Simulation summary

Crystal	Space group	observed	Theory	Remark	Result
tetragonal LaZr2RuSb	P4/nmm, #129	-	DFT (r2SCAN)	-	E_f -0.81 eV per atom
tetragonal Sr2Ti2As2OF2	I4/mmm, #139	-	hybrid DFT (HSE06)	-	calculated VBM–CBM gap 0.52 eV
rhombohedral NiMn2TiO6	R3, #146	-	r2SCAN+U	-	E_f -2.17 eV per atom
(001) triclinic Na3SbO surface	P1, #1	-	DFT (r2SCAN)	may be polar	surface energy σ 0.35 J/m²
GeO2	Pbcn	GeO2 (P42/mnm): volume 9.26 Å³/atom (diffraction)	hybrid DFT (HSE06)	-	average volume per atom 9.2 Å³ per atom
(010) orthorhombic ZnAlSbTe surface	Pca21, #29	-	r2SCAN+rVV10	-	surface energy σ 0.35 J/m²
orthorhombic Bi2CuO4	Pbam, #55	-	r2SCAN+rVV10	-	E_f -1.09 eV per atom
monoclinic Zn2Sn2SbP3	C2, #5	-	r2SCAN+rVV10	-	density 4.98 g/cm^3; energy relative to competing phases 32 meV per atom; energy of cohesion 3.14 eV per atom
monoclinic Na2Ti6O11	C2/m, #12	-	DFT (r2SCAN)	-	shear modulus G 58 GPa; Young's modulus of elasticity 150 GPa
hexagonal Cu7Ge	P-6m2, #187	-	DFT (r2SCAN)	-	average volume per atom 11.8 Å³ per atom
Sc3ZrRh4SbTe3	P-43m	-	DFT (r2SCAN)	-	shear modulus G 57 GPa; Young's modulus of elasticity 148 GPa
monoclinic TaReO6	Pc, #7	-	DFT (r2SCAN)	-	net spin moment 0.00 μB per atom